DFT results

Compound  Symmetry  System  Theory  Remark  Average volume per atom [Å^3/atom]  experiment
4H-BaMnO3  P63/mmc, no. 194  -3% biaxial strain in the (11-20) plane  PBEsol  not the ground state  12.0  unstrained BaMnO3 (R-3m): volume 12.93 Å³/atom (diffraction)
AlV2O4  Fd-3m  started as Fd-3m  MACE-MPA-0 (machine-learned potential)  -  10.7  volume 9.82 Å³/atom (diffraction)
Ga2TeSe  P3m1, no. 156  -0.8% biaxial strain in the (0001) plane  r²SCAN+D3(BJ)  -  27.1  -
Sr2PdAu3Ge4  Ibam  Ibam order with 25% unlike pairs  PET-OMat-S (machine-learned potential)  -  21.7  -
HgZnSe2  P63mc, no. 186  -  PBEsol  -  25.6  -
antiperovskite Co3ZnC  -  -  SevenNet-0 (machine-learned potential)  -  10.5  -
CsRbAgAuCl6  F-43m, no. 216  -  TPSS  -  27.6  -
sigma-Ni2P2O7  P21/c  +1% biaxial strain in the (001) plane  PBEsol  not the ground state  10.3  unstrained Ni2P2O7 (P21/c): volume 10.71 Å³/atom (diffraction)
LiNi3Cu3Sn  Amm2  -2.4% biaxial strain in the (100) plane  r2SCAN  -  11.9  -
Cu2PBr  P-6m2, no. 187  -  rev-vdW-DF2  -  20.7  -
HfZrNbN3  I4mm  -  PBE  -  11.6  -
Ca2FeVO6  P4/mmm, no. 123  -  PBE  -  10.9  -